DFT results

formula & symmetry & case & theory & remark & result & lab value \\
\hline
monoclinic Ag3Na3K2Se4 & #8 & - & HSE06@PBE & - & calculated energy band gap 1.8 eV & - \\
AuSn2 & Fm-3m & - & PET-OMAD-S (machine-learned potential) & - & atomic volume 25 Å3/atom & AuSn2 (Pbca): volume 23.88 Å³/atom (diffraction) \\
CdI2 & - & freestanding sheet & rSCAN & - & CBM depth below vacuum 3.8 eV & - \\
HfNbCN & P-6m2 & - & r²SCAN & doubtful: it includes the strain energy of another functional's geometry & E_form -1.1 eV atom⁻¹ & - \\
orthorhombic CoRh & #65 & - & LDA & - & electronic density of states near the Fermi level (within about 0.2 eV) 1.998 states/eV per atom; Fermi velocity averaged over the Fermi surface 2.767 10⁵ m/s; spin polarization P close to the Fermi level -45.99 %; largest local spin magnetic moment μ_spin 1.621 μ_B & - \\
monoclinic ordered PbS0.5Se0.25Te0.25 & #10 & (001) biaxial strain, ε = -0.5% & GGA-PBE & - & longest Pb–X distance (X = first-shell neighbor) 3.203 Å; εzz (z normal to the (001) plane) 0.531 % & - \\
rhombohedral SnMgN2 & #160 & - & r²SCAN & - & atomic volume 14 Å3/atom & - \\
ReMoS4 & - & freestanding sheet & GGA-PBE & - & work function 4.4 eV & - \\